Computed values

PET-OMat-S (machine-learned potential) gives MoPt2S4Te2 in C2/m a G_VRH of 18.46 GPa, a polycrystalline Young's modulus (Hill) of 44.17 GPa, a ν (Hill average) of 0.196, a speed of sound (longitudinal, polycrystalline) of 2.700 km s⁻¹, a polycrystalline transverse sound velocity of 1.660 km s⁻¹ and a θD from the mean sound velocity of 189.2 K.

optB88-vdW gives C11H13ClN2O in P-1, #2 (uniaxial strain ∥ [100]: +1.5%) a calculated VBM–CBM gap of 3.16 eV.

DFT-PBEsol predicts that Hf5ZrMnMg5 in Imm2, #44 has a density of states within about 0.4 eV of the Fermi energy of 0.706 states/eV per atom.

MACE-MPA-0 (machine-learned potential) predicts that WCo3 in P4/mmm, #123 has a V/N of 12.1 Å^3/atom. Experimentally, WCo3 (P63/mmc) has a volume of 11.69 Å³/atom (diffraction).

HSE06+D3 predicts that C2H18CdN2O12S2 in P-1, #2 has a V/N of 8.8 Å^3/atom. Measurements on it find a volume of 9.09 Å³/atom (293 K, diffraction).

DFT-r2SCAN predicts that Ba4Al in I4/m, #87 (cell parameters taken from Ba4Ga) has a calculated VBM–CBM gap of 0.00 eV.

PBEsol+D3(BJ) gives BaBiSbO6 in P312, #149 (cell parameters taken from BaBiAsO6) an electron effective mass m* of 0.50 m0.

DFT-HSE06 predicts that LiTiNO in Pmmn has a calculated direct band gap of 2.247 eV.